{"compound": "calcium zirconate (CaZrO3)", "space_group": "Cmcm, No. 63", "system": "(010) slab, 10.3 Å film", "method": "SevenNet-l3i5 (machine-learned potential)", "surface formation energy [J m⁻²]": 1.35}
{"compound": "NaCdAs", "space_group": "Pnma, No. 62", "system": "(001) slab, 12.0 Å film", "method": "SG4", "work function Φ [eV]": 3.06}
{"compound": "ZrTi2NiSi4", "space_group": "Pm, No. 6", "system": "Hf at the Zr position (Hf_Zr), 1 in 4", "method": "HSE", "mean density of states in a window of roughly ±0.4 eV centred on EF [states/eV per atom]": 0.385}
{"compound": "ScPtIn2", "space_group": "I4/mmm", "system": "(100) surface, 11.2 Å film", "method": "HSE", "work function Φ [eV]": 3.99}
{"compound": "wolframite nickel tungstate", "system": "Al at the W position (Al_W), 25% Al", "method": "M06-2X", "remark": "not the ground state; doubtful", "calculated maximum gap around the Fermi energy [eV]": 4.093, "expt.": "undoped NiWO4 (monoclinic wolframite, P2/c): band gap 3.0 eV (powder, 300 K, optical absorption)"}
{"compound": "Mg4Sc5Al", "space_group": "P4/mmm", "system": "(110) surface, 9.9 Å film", "method": "HSE", "calculated Eg [eV]": 0.00}
{"compound": "Hf5Al", "space_group": "P-62m, No. 189", "method": "PET-OMAD-S (machine-learned potential)", "atomic volume [A^3/atom]": 20.7}
{"compound": "NiAs-type magnesium selenide", "space_group": "P63/mmc, No. 194", "system": "neutral missing Se atom (V_Se), 36-atom cell, Se-rich", "method": "HSE", "remark": "doubtful: it includes the strain energy of another functional's geometry", "energy of formation [eV]": 4.45}